At the r²SCAN level, Ni2SnY [Fm-3m] shows a formation energy of -0.43 eV per atom. At the r2SCAN+U level, Cd2MgNpO6 [P2_1/c] shows a formation energy of -2.33 eV per atom. As measured, Na2S3 (phase not stated) has a formation enthalpy of -103.4 kcal/mol (298 K). At the r²SCAN level, Na2S3 [C2/c] shows a formation energy of -0.82 eV per atom. According to r2SCAN+U, AcCrO6Te [P312] has a formation energy of -2.42 eV per atom. At the r²SCAN level, Ge3La3Zn [Imm2] shows a formation energy of -0.85 eV per atom. Experiment gives Ga2Se3 (phase not stated) a formation enthalpy of -405.85 kJ/mol (298 K). At the r2SCAN+rVV10 level, Ga2Se3 [P2_1/c] shows a formation energy of -0.66 eV per atom. When MnMoO4 (C2/m) is measured, the formation enthalpy is -284.8 kcal/mol (298 K, solution calorimetry). At the r2SCAN+U level, MnMoO4 [Cmcm] shows a formation energy of -2.05 eV per atom. At the r²SCAN level, Pt7Rh4Ta [P-1] shows a formation energy of -0.28 eV per atom. According to r²SCAN, O6PaRa3 [R-3] has a formation energy of -3.01 eV per atom. According to r2SCAN+rVV10, P5SeSr8 [I-4] has a formation energy of -1.43 eV per atom. At the r2SCAN+rVV10 level, C4H2O3 [P2_12_12_1] shows a formation energy of -0.53 eV per atom. According to r²SCAN, CrMoNb2 [Imma] has a formation energy of 0.04 eV per atom. At the r²SCAN level, Nb2VB6 [P6/mmm] shows a formation energy of -0.75 eV per atom. According to r²SCAN, Ni6Si2Yb3 [Im-3m] has a formation energy of -0.55 eV per atom. As measured, Fe3Si (Fm-3m) has a formation enthalpy of -94.1 kJ/mol (298 K). According to r²SCAN, Fe3Si [Pm-3m] has a formation energy of -0.20 eV per atom. At the r2SCAN+U+rVV10 level, F7Mn2 [C2/c] shows a formation energy of -2.51 eV per atom. According to r²SCAN, Bi2Pd4Sb2Zr3 [I-42m] has a formation energy of -0.72 eV per atom. According to r2SCAN+U, Np5O19Sr5 [P1] has a formation energy of -3.27 eV per atom. At the r²SCAN level, NiRu [Pmmn] shows a formation energy of 0.11 eV per atom. At the r²SCAN level, Pd3V [P6_3/mmc] shows a formation energy of -0.28 eV per atom. According to r²SCAN, InMgPt2Sr [I-4m2] has a formation energy of -0.86 eV per atom. At the r2SCAN+rVV10 level, Au3MgSb4Sr2 [P-4m2] shows a formation energy of -0.62 eV per atom. According to r²SCAN, SnTi6V [Amm2] has a formation energy of -0.11 eV per atom. At the r²SCAN level, AgAu5Zn4 [P4/mmm] shows a formation energy of -0.20 eV per atom. At the r²SCAN level, GaMo3Ti4 [Pmmm] shows a formation energy of -0.21 eV per atom. According to r²SCAN, La14Co3Pt6 [P3m1] has a formation energy of -0.68 eV per atom. At the r²SCAN level, C3In3Nb2Y4 [C2/c] shows a formation energy of -0.59 eV per atom. According to r2SCAN+U, Ga2MnO4 [Imma] has a formation energy of -2.10 eV per atom. In the lab, NbOCl2 (C2) shows a formation enthalpy of -185.1 kcal/mol (298 K). According to r2SCAN+rVV10, NbOCl2 [C2] has a formation energy of -2.13 eV per atom. Experimentally, LiSi (I41/a) has a formation enthalpy of -0.19 eV per atom (at 298 K, from hydrogen sorption equilibria). According to r²SCAN, LiSi [I4_1/a] has a formation energy of -0.21 eV per atom. At the r²SCAN level, Co3NiSc2 [R-3m] shows a formation energy of -0.34 eV per atom. At the r2SCAN+rVV10 level, Ca3AgP [Pnma] shows a formation energy of -0.73 eV per atom.